Cd2Zn3S5 (R3m); mBJ; CBM effective mass 0.27 m₀
ScVAs2Br2 (Pm), +1% uniaxial strain along [010]; PBE+D3(BJ); computed min. direct gap 0.673 eV
CdMnSe2 (C2/m), +1% biaxial strain in the (010) plane; PW91; computed band gap 0.2 eV
GaAlP2 (Cm), +2.4% uniaxial strain along [010]; PBEsol; volume per atom 21 Å³/atom
MnCoPd6 (P4/mmm); r²SCAN; calculated density 10.72 g/cm3; average nearest-neighbor distance 2.726 Å; lattice parameter a 3.860 Å; unit-cell parameter c 7.822 Å; Pd-site bond length averaged over the 12 nearest neighbours 2.742 Å
Rb2Se (Fm-3m), on the lattice of Rb2S; PBE0; computed min. direct gap 4.227 eV
TaSSe (P-6m2); LDA; electronic DOS in a window of about ±0.2 eV centered on the Fermi energy 0.804 states/eV per atom
W4GeSi7 (Amm2), at 4 GPa; MACE-MPA-0 (machine-learned potential); volume per atom 14 Å³/atom
corundum-type gallia, at 1.5 GPa; PBE; lattice parameter a 5.044 Å; unit-cell parameter c 13.57 Å; calculated density 6.243 g/cm3; average nearest-neighbor distance 1.946 Å; shortest Ga–neighbor distance in the first coordination shell 1.946 Å; d_max from Ga to its first coordination shell 2.099 Å; vs measured: Ga2O3 (α (corundum type), R-3c) at ambient pressure: a = 4.979, c = 13.429 Å (297 K, X-ray diffraction), density 6.4762 g/cm³ (297 K, X-ray density)
GeSi5N8 (R-3m); HSE06@PBE; computed band gap 3.7 eV
Ag2CuAl (Cm), Cm order with 50% unlike pairs; PBEsol+D3 (remark: doubtful: it includes the strain energy of another functional's geometry); ΔEf -0.1 eV per atom
L10 NiFe (P4/mmm); PBEsol; lattice parameter a 2.468 Å; unit-cell parameter c 3.534 Å; calculated density 8.835 g/cm3; average nearest-neighbor distance 2.468 Å; shortest Ni–neighbor distance in the first coordination shell 2.468 Å; d_max from Ni to its first coordination shell 2.484 Å; vs measured: a = 2.533, c = 3.582 Å (tetrataenite, X-ray diffraction); NiFe (tetrataenite, P4/mmm): density 8.28 g/cm³
BeCo2O3 (Imm2); PBE (remark: not the ground state); magnetic moment 1.0 μ_B/atom
Sn2GeSe6, nanosheet; PBEsol; IP 5.9 eV
HfZrAs2P2 (Pm), -1.2% uniaxial strain along [100]; PBE; d_max from As to its first coordination shell 2.960 Å; mean strain normal to the load axis 0.312 %
Bi2InSbTe6, sheet, +2% biaxial strain in its plane; rSCAN (remark: doubtful); electron affinity χ 4.7 eV
ZrTi3O8 (P3m1); PBE; volume per atom 26 Å³/atom
BaCdF4 (R-3m); PBEsol; elastic stiffness constant C33 121.1 GPa; elastic stiffness constant C44 30.59 GPa
wurtzite ZnS (P63mc); CHGNet 0.3.0 (machine-learned potential); elastic stiffness constant C44 17.50 GPa; VRH Poisson's ratio 0.350; longitudinal wave velocity of the polycrystalline aggregate 4.937 km s⁻¹; aggregate shear-wave velocity VS 2.374 km s⁻¹; Debye temperature derived from elastic moduli 291.4 K; vs measured: C44 28.6 GPa, Poisson's ratio 0.31 (single crystal); ZnS (sphalerite, F-43m): longitudinal speed of sound 5.31 km/s, transverse speed of sound 2.56 km/s; ZnS (zincblende, F-43m): Debye temperature 315 K
2H-elemental silicon; PBE (remark: without LO-TO splitting); top zone-centre optical mode 506 cm⁻¹; vs measured: highest zone-centre phonon 516 cm⁻¹ (4-layer polytype, powder, Raman at room temperature)
strontium hydride iodide (P4/nmm); PBE+D3(BJ) (remark: doubtful); unit-cell parameter c 8.156 Å; vs measured: c = 8.375 Å (powder, Guinier X-ray diffraction)
Fe2Co3Pt3 (R-3m); SevenNet-0 (machine-learned potential); lowest optical-branch frequency at the BZ center (negative for an imaginary mode) 42.84 cm⁻¹
NbSiC2 (P3m1), -1.6% biaxial strain in the (0001) plane; PBEsol; electronic DOS in a window of about ±0.2 eV centered on the Fermi energy 0.280 states/eV per atom
1T-HfS2 (P-3m1); PBE0@PBE; computed band gap 2.4 eV; vs measured: band gap 1.96 eV
ZnIn2SnO6 (P-6m2), at 5 GPa; r²SCAN; volumetric change -2.860 %
HfZr3O8 (C222); HSE06; computed min. direct gap 5.728 eV
hafnium titanate (P2_1/c); PBE; ΔEf -3.3 eV per atom; vs measured: HfTiO4 (orthorhombic alpha-PbO2 type, disordered, Pbcn): formation enthalpy -2034 kJ/mol (powder, 298 K, oxide-melt solution calorimetry with tabulated oxide enthalpies)
CuSbCl2I2 (P3m1); PBE+D3(BJ); computed band gap 0.0 eV
In3P2As (Cc); PBEsol; ΔEf -0.2 eV per atom
boron nitride, nanosheet, +3% biaxial strain in its plane; rev-vdW-DF2; electron affinity χ 1.7 eV
SnGeN2 (Ima2), +3% biaxial strain in the (010) plane; PET-OMat-S (machine-learned potential); volume per atom 15 Å³/atom
InGaSe2 (P-6m2); HSE06@PBE; computed min. direct gap 1.255 eV